Computed values

rhombohedral InGa3P2As2 [R3m] was studied in HSE, where its calculated lowest direct bandgap equals 0.987 eV.

orthorhombic CdSnGeO4 [Pmc21] was studied in r2SCAN+rVV10, where its formation enthalpy equals -1.47 eV atom⁻¹.

In experiments on ZnSe (F-43m), the volume is 22.55 Å³/atom (diffraction). zinc-blende ZnSe [F-43m] was studied in DFT-LDA, where its volume equals 21.5 Å³/atom.

monoclinic Ca3Tl3SeS2Cl3 [Cm] ([100] axis strained uniaxially by -1%) was studied in HSE, where its calculated lowest direct bandgap equals 3.546 eV.

Within vdW-DF-cx, In2Ga3AsBi4 [R3m] is found to have a calculated E_gap of 0.00 eV.

LiK2BiI6 [R3] was studied in GGA-PBEsol, where its calculated E_gap equals 2.42 eV.

Within r²SCAN, rhombohedral InSbNAs [R3m] is found to have a near-Fermi-level density of states (DOS, window half-width ≈ 0.2 eV) of 0.360 states/eV per atom.

CsKMg2As2 [P4mm] was studied in GGA-PBEsol, where its m_e* equals 0.14 m0.

Within GGA-PBEsol, MgZn4SSe4 [I-4m2] (remark: without LO-TO splitting) is found to have a highest optical phonon frequency at Γ of 342 cm⁻¹.

Within PET-OMat-S (machine-learned potential), trigonal CsRbLiInH6 [P3m1] is found to have a min. optical phonon freq. at Γ (imag. as negative) of 38.98 cm⁻¹.

Within GGA-PBEsol, tetragonal MoZn2Al [P4/mmm] (strained +1.5% in shear between [100] and [001]) (remark: without LO-TO splitting) is found to have a highest optical phonon frequency at Γ of 340 cm⁻¹.

cubic Cr2Co [Fd-3m] was studied in GGA-PBEsol, where its volume equals 11.1 Å³/atom.

Within r²SCAN, orthorhombic ordered HgSe0.75S0.25 [Amm2] (at p = 1 GPa) (remark: without LO-TO splitting) is found to have a highest optical phonon frequency at Γ of 244 cm⁻¹.

chalcopyrite magnesium germanium diarsenide was studied in LAK, where its formation enthalpy equals -0.34 eV atom⁻¹.

hexagonal MnFe [P-6m2] was studied in GGA-PBEsol, where its bulk modulus K equals 321 GPa.

orthorhombic Sr2PdPtSn6 [Amm2] was studied in HSE, where its near-Fermi-level density of states (DOS, window half-width ≈ 0.2 eV) equals 0.307 states/eV per atom.

tetragonal Y2PtNi [P4/mmm] was studied in GGA-PBEsol, where its formation enthalpy equals -0.76 eV atom⁻¹.

Experiment gives unstrained Sn (beta-Sn, body-centred tetragonal, I41/amd) a highest zone-centre phonon of 125.1 cm⁻¹ (300 K, Raman scattering). Within GGA-PBEsol, beta-elemental tin [I41/amd] ([100] axis strained uniaxially by +0.5%) (remark: without LO-TO splitting) is found to have a highest optical phonon frequency at Γ of 134 cm⁻¹.

orthorhombic SrMg2AuAg [Fmm2] was studied in GGA-PBEsol, where its volume equals 23.7 Å³/atom.

Within PET-OMat-S (machine-learned potential), Cd3MgS2Se2 [R3m] is found to have a min. optical phonon freq. at Γ (imag. as negative) of 31.31 cm⁻¹.

Within GGA-PBEsol, TaIrPdNi [I-4m2] (remark: without LO-TO splitting) is found to have a highest optical phonon frequency at Γ of 213 cm⁻¹.

monoclinic HfTiRuPtSb2 [Cc] ([010] axis strained uniaxially by +2.4%) was studied in r²SCAN (remark: without LO-TO splitting), where its highest optical phonon frequency at Γ equals 253 cm⁻¹.

Within GGA-PBEsol, AgCdAsS4 [I-4] is found to have a formation enthalpy of -0.21 eV atom⁻¹.

Within r2SCAN-L, TiAl3-type Pd3In [I4/mmm] is found to have a volume of 16.4 Å³/atom.

Within DFT-LDA, cubic ScZn3 [Fm-3m] is found to have a volume of 14.6 Å³/atom.

Within r²SCAN, trigonal NbW3Ti2C3 [P3m1] is found to have a near-Fermi-level density of states (DOS, window half-width ≈ 0.2 eV) of 0.419 states/eV per atom.

Within HSE, orthorhombic Co3Al2Ge [Cmmm] is found to have a near-Fermi-level density of states (DOS, window half-width ≈ 0.2 eV) of 0.246 states/eV per atom, a spin polarization around the Fermi energy of 7.43 % and a largest single-site spin moment (m_max) of 0.946 μB.

orthorhombic ZnCd3Se2Te2 [Amm2] was studied in PET-MAD-S 1.6 (machine-learned potential), where its min. optical phonon freq. at Γ (imag. as negative) equals 31.11 cm⁻¹, its lattice thermal conductivity (κ_xx + κ_yy + κ_zz)/3 at 300 K equals 3.789 W/(m·K) and its directionally averaged lattice thermal conductivity at 300 K without isotope scattering equals 3.848 W/(m·K).

hexagonal MoVS2Se2 [P-6m2] was studied in rVV10 (remark: without LO-TO splitting), where its highest optical phonon frequency at Γ equals 382 cm⁻¹.

tetragonal sodium aluminum iodide [I-4] was studied in HSE, where its calculated lowest direct bandgap equals 4.995 eV, its Hill shear modulus equals 0.99 GPa, its modulus of elasticity (Hill average) equals 2.68 GPa, its elastic stiffness coefficient c11 equals 4.04 GPa, its elastic stiffness coefficient c12 equals 1.88 GPa and its elastic stiffness coefficient c13 equals 3.22 GPa.

Within PET-MAD-S 1.6+D3(BJ) (machine-learned potential), orthorhombic Y2WN4 [Fddd] is found to have a min. optical phonon freq. at Γ (imag. as negative) of 87.96 cm⁻¹.

Within GGA-PBEsol, Sr2Sc [R-3m] is found to have a near-Fermi-level density of states (DOS, window half-width ≈ 0.2 eV) of 2.186 states/eV per atom, a mean Fermi speed of 1.366 10⁵ m/s, a Hill shear modulus of 7.58 GPa, a modulus of elasticity (Hill average) of 19.97 GPa, an elastic stiffness coefficient c11 of 27.12 GPa and an elastic stiffness coefficient c12 of 17.42 GPa.